r2SCAN predicts that cesium scandium cadmium bromide (CsScCdBr₆) [P312] has an enthalpy of formation of -1.8 eV per atom. PBEsol predicts that ilmenite-type LiNbO₃ (-0.5% equibiaxial strain in (0001)) (remark: without LO-TO splitting) has a highest-frequency Γ mode without LO–TO splitting of 778 1/cm. When unstrained LiNbO3 (R-3) is measured, the highest zone-centre phonon is 738 cm⁻¹ (powder, Raman scattering). HSE06 gives Au₂SiSe₃ [Imm2] a cell volume per atom of 24 Å³ per atom. HSE06 gives PbZnSeTe [R3m] an average electron effective mass of 0.54 m₀. PBEsol predicts that Sn4Zn2S3Se3 [P3m1] has an enthalpy of formation of -0.4 eV per atom. HSEsol gives ordered GaP₀.₄Sb₀.₆ [I4̄m2] a calculated bandgap energy of 0.8 eV. As measured, GaP0.4Sb0.6 (alloy, zinc blende, F-43m) has a band gap of 1.04 eV (film, 300 K, spectroscopic ellipsometry). optB88-vdW gives MgTi₂Rh₃ intermetallic [P4/mmm] a density of states within about 0.2 eV of the Fermi energy of 0.785 states/eV per atom. LDA predicts that Ti₂TaW₅ intermetallic [C2/m] (remark: doubtful: it includes the strain energy of another functional's geometry) has an alloy formation enthalpy from the Immm parent compounds TiW₃ and TiTa₃ of 2.709 meV per atom. HSE06 gives TiNi₂Al₃ intermetallic [P3̄m1] a cell volume per atom of 13 Å³ per atom. BLYP predicts that cadmium mercury zinc sulfide (Cd₂HgZnS₄) [P3m1] has an average electron effective mass of 0.08 m₀. HSE06 predicts that HfSiO₄ [I4̄m2] has a calculated bandgap energy of 5.6 eV. In experiments on HfSiO4 (amorphous), the band gap is 6.0 eV. HSE06 gives YNiSb [F-43m] a calculated bandgap energy of 0.5 eV.